Calculated properties

With r²SCAN+rVV10, we obtain for NbOCl3 in Cc a V/N of 23.1 A^3/atom. When NbOCl3 (P-421m) is measured, the volume is 23.43 Å³/atom (diffraction).
With DFT-r2SCAN, we obtain for Hf2Ti5Al13 in Pmm2 (remark: the magnetic order is undecided) a total magnetic moment per atom of 0.00 μB/atom.
With PBEsol, we obtain for TiN: the TiN(001) surface with 3 O added, structure 94b1f8 an E − E_initial of -0.89 eV.
Calculations on CdPdSb in F-43m with DFT-PBE yield a formation energy per atom of -0.34 eV/atom.
Calculations on ZrSiSb in P4/nmm with r²SCAN+rVV10 yield a ρ_calc of 6.61 g cm⁻³, an energy above the convex hull of competing phases of 10 meV/atom, a cohesive energy per atom of 5.19 eV/atom and an electronic DOS g(EF) of 0.33 per eV per atom.
Calculations on Ag2K2GeS4 in Fddd with DFT-r2SCAN yield a V/N of 25.0 A^3/atom. In experiments on Ag2K2GeS4 (C2/c), the volume is 24.66 Å³/atom (diffraction).
Calculations on a (100) slab of ordered RhSn0.5Ge0.5 in P2_1/c with RPBE yield an E_ads of OH (RPBE) of 0.01 eV.
With RPBE, we obtain for the (001) surface of La2Rh2In in P4/mbm a RPBE adsorption energy of C of 2.96 eV.
Calculations on Pt3LaS4 in C2/m with r²SCAN+rVV10 yield a ρ_calc of 9.29 g cm⁻³, an energy above the convex hull of competing phases of 332 meV/atom, a cohesive energy per atom of 5.15 eV/atom and an electronic DOS g(EF) of 0.35 per eV per atom.
With DFT-r2SCAN, we obtain for La2SF4 in R-3m a computed Eg of 3.90 eV.
Calculations on LiSi5BO12 in P1 with DFT-r2SCAN yield an electronic dielectric permittivity εel (r2SCAN meta-GGA) of 1.80.
With DFT-r2SCAN, we obtain for In2O3: In2O3 with 2 Sn added and 3 In removed, in charge state −1, structure 5093fa an E − E_initial of -0.42 eV.